First-principles data

In2GaBAs4 (I-4), -1% biaxial strain in the (100) plane | AM05 | hole effective mass (harmonic mean over directions) 0.103 m0
Sr2AgO4 (I4/mmm), +1.5% uniaxial strain along [100] | PET-OMat-S (machine-learned potential) | cell volume per atom 15 Å³ per atom
Ti4CN3 (C2/m) | MACE-MPA-0 (machine-learned potential) | compression modulus 271 GPa
HfTi3Si4 (Pmmm), -2.25% uniaxial strain along [001] | PBEsol | lattice parameter along the a axis 3.698 Å | lattice parameter b 4.307 Å | lattice constant c 7.435 Å | crystal density 6.093 g/cc | average nearest-neighbor distance ⟨dNN⟩ 2.603 Å | d_min(Si–first shell) 2.573 Å
SnZrSe2Te2, two-dimensional crystal, under an in-plane biaxial strain of +2.4% | PBE | average nearest-neighbor distance ⟨dNN⟩ 2.808 Å | thickness between the outermost atoms 3.675 Å | d_min(Te–first shell) 2.931 Å | d_max from Te to its first coordination shell 3.052 Å
Ti3C2Si (P63/mmc) | SevenNet-l3i5 (machine-learned potential) | cell volume per atom 12 Å³ per atom; vs measured: volume 11.96 Å³/atom (diffraction)
BiTaF8 (Cmmm), at a pressure of 1.5 GPa | HSE06@PBE | calculated minimum direct band gap 5.033 eV
Pd3Cu3Sn2 (R3m) | PW91 (remark: doubtful: it includes the strain energy of another functional's geometry) | ΔHf -0.2 eV atom⁻¹